intermetallic Ni5Al3 [Cmmm], with lattice parameters ordered a < b by GGA-PBEsol (remark: not checked against measurements) → e-ph coupling constant 0.188, electron–phonon transport coupling parameter λtr for current along a 0.213, transport electron-phonon coupling constant λtr along b 0.209, transport electron-phonon coupling constant λtr along c 0.193, logarithmic mean phonon energy, ω_log 20.9 meV
intermetallic Au2TiAl [Fm-3m] by RPBE (remark: not checked against measurements; the phonons aren't converged; the lattice has imaginary phonons at 295 K in one or more functionals) → e-ph coupling constant 0.739, transport lambda from the Eliashberg transport spectral function, 2∫α²_trF(ω)/ω dω 0.887, logarithmic mean phonon energy, ω_log 5.90 meV
L12 Mg3In [Pm-3m] by r²SCAN (remark: not checked against measurements) → e-ph coupling constant 0.372, transport lambda from the Eliashberg transport spectral function, 2∫α²_trF(ω)/ω dω 0.331, logarithmic mean phonon energy, ω_log 13.5 meV
Al2Ti [Cmmm], with the a axis shorter than b by RPBE (remark: not checked against measurements) → e-ph coupling constant 0.196, electron–phonon transport coupling parameter λtr for current along a 0.222, transport electron-phonon coupling constant λtr along b 0.214, transport electron-phonon coupling constant λtr along c 0.215, logarithmic mean phonon energy, ω_log 26.4 meV
AuCu3-type LaSn3 by GGA-PBEsol (remark: not checked against measurements; the lattice has imaginary phonons at 295 K in one or more functionals) → e-ph coupling constant 0.836, transport lambda from the Eliashberg transport spectral function, 2∫α²_trF(ω)/ω dω 0.837, logarithmic mean phonon energy, ω_log 9.10 meV; vs experimental value: electron–phonon coupling constant 0.8 (by McMillan's formula, experimental value quoted from Toxen et al.)
L10 TiGa by GGA-PBEsol (remark: not checked against measurements) → e-ph coupling constant 0.347, electron–phonon transport coupling parameter λtr for current along a 0.327, transport electron-phonon coupling constant λtr along c 0.559, logarithmic mean phonon energy, ω_log 19.9 meV
scandium ruthenium carbide ScRu3C [Pm-3m] by RPBE (remark: not checked against measurements) → e-ph coupling constant 0.325, transport lambda from the Eliashberg transport spectral function, 2∫α²_trF(ω)/ω dω 0.314, logarithmic mean phonon energy, ω_log 19.7 meV
Mo by RPBE (remark: not checked against measurements) → e-ph coupling constant 0.430, transport lambda from the Eliashberg transport spectral function, 2∫α²_trF(ω)/ω dω 0.398, logarithmic mean phonon energy, ω_log 21.7 meV; vs experimental value: electron–phonon coupling constant 0.41 (by McMillan's formula, inverted McMillan formula from Tc and the Debye temperature)
zirconium phosphide ZrP [Fm-3m] by r2SCAN + spin-orbit coupling (remark: not checked against measurements) → e-ph coupling constant 0.783, transport lambda from the Eliashberg transport spectral function, 2∫α²_trF(ω)/ω dω 1.18, logarithmic mean phonon energy, ω_log 16.1 meV
Heusler MgNi2Sn by RPBE (remark: not checked against measurements) → e-ph coupling constant 0.339, transport lambda from the Eliashberg transport spectral function, 2∫α²_trF(ω)/ω dω 0.379, logarithmic mean phonon energy, ω_log 11.7 meV
delta-Pd2Al3 [P-3m1] by GGA-PBEsol (remark: not checked against measurements) → e-ph coupling constant 0.193, electron–phonon transport coupling parameter λtr for current along a 0.202, transport electron-phonon coupling constant λtr along c 0.181, logarithmic mean phonon energy, ω_log 21.2 meV
L1₁-ordered PtCu by r2SCAN + spin-orbit coupling (remark: not checked against measurements) → e-ph coupling constant 0.161, electron–phonon transport coupling parameter λtr for current along a 0.179, transport electron-phonon coupling constant λtr along c 0.113, logarithmic mean phonon energy, ω_log 15.1 meV
hexagonal ReB2 [P63/mmc] by RPBE (remark: not checked against measurements) → e-ph coupling constant 0.223, electron–phonon transport coupling parameter λtr for current along a 0.274, transport electron-phonon coupling constant λtr along c 0.251, logarithmic mean phonon energy, ω_log 33.8 meV
D022 Al3Hf [I4/mmm], D0_22 structure by r2SCAN + spin-orbit coupling (remark: not checked against measurements) → e-ph coupling constant 0.213, electron–phonon transport coupling parameter λtr for current along a 0.226, transport electron-phonon coupling constant λtr along c 0.209, logarithmic mean phonon energy, ω_log 23.7 meV
intermetallic Ta3Be2 [P4/mbm] by r²SCAN (remark: not checked against measurements; the phonons aren't converged) → e-ph coupling constant 0.612, electron–phonon transport coupling parameter λtr for current along a 0.622, transport electron-phonon coupling constant λtr along c 0.685, logarithmic mean phonon energy, ω_log 15.7 meV
strontium nickel germanide SrNi2Ge [P6_3/mmc] by r²SCAN (remark: not checked against measurements) → e-ph coupling constant 0.302, electron–phonon transport coupling parameter λtr for current along a 0.306, transport electron-phonon coupling constant λtr along c 0.276, logarithmic mean phonon energy, ω_log 14.4 meV